DFT results

compound & symmetry & system & method & remark & result & lab value \\
\hline
zincblende TiC & - & (110) facet, 11.7 Å film & PBE & - & conduction band minimum below the vacuum level 3.35 eV & - \\
In$_{2}$GaAl$_{2}$As$_{5}$ & R3m & - & LDA & doubtful: it includes the strain energy of another functional's geometry & ΔH$_{f}$ -0.30 eV/atom & - \\
VSiC$_{2}$ & P3m1 & (11$\bar{2}$0) facet, 7.8 Å film & PBEsol & - & electronic density of states near the Fermi level (within about 0.2 eV) 0.343 states/eV per atom & - \\
rutile (TiO$_{2}$) & - & point defect N$_{\mathrm{O}}$, 1 in 16 & PBE & doubtful & maximum site-projected spin moment 0.478 μ_B & - \\
RuNiAl$_{2}$ & P4/mmm & (110) facet, 12.6 Å film & PBE & - & work function Φ 4.78 eV & - \\
In$_{4}$AsPO$_{10}$ & P1 & point defect V$_{\mathrm{O}}^{×}$ (site 5 of 10), 32-atom cell & PBE & - & max. displacement of host atoms 0.278 Å & - \\
rock-salt KCl & Fm-3m & - & SevenNet-0 (machine-learned potential) & - & mean atomic volume 32.3 Å^3/atom & volume 31.08 Å³/atom (298 K, diffraction) \\
1T-NbS$_{2}$ & - & point defect S$_{\mathrm{i}}^{×}$, under +1% of biaxial strain in the (0001) plane, 27-atom cell, Nb-rich & PBE+D3(BJ) & - & defect formation enthalpy ΔH$_{f}$ 3.99 eV & - \\
Hf$_{3}$Zr$_{2}$S$_{3}$Se$_{7}$ & P3m1 & point defect V$_{\mathrm{Zr}}^{×}$ (site 1 of 2), 45-atom cell & r2SCAN+D3(BJ) & doubtful: the moment doesn't fit the electron count, so bands are partly filled on this k-mesh & M$_{tot}$ per cell 2.994 μ_B; maximum site-projected spin moment 0.331 μ_B & - \\
InAlN$_{2}$ & R$\bar{3}$m & point defect V$_{\mathrm{In}}^{×}$, 28-atom cell, from the pure elements & PBEsol & - & defect formation enthalpy ΔH$_{f}$ 3.35 eV & - \\
MoN & P6$_{3}$/mmc & (10$\bar{1}$0) facet, 7.4 Å film & PBE & - & average nearest-neighbour interatomic distance 2.120 Å; separation of the film's two opposite outermost atomic planes 6.324 Å; closest atom–atom distance 2.103 Å & - \\
LaCu2InO4 & P-1 & Hg substituting for In, 1 in 4 & PW91 & doubtful: it includes the strain energy of another functional's geometry & substitution energy 3.05 eV & - \\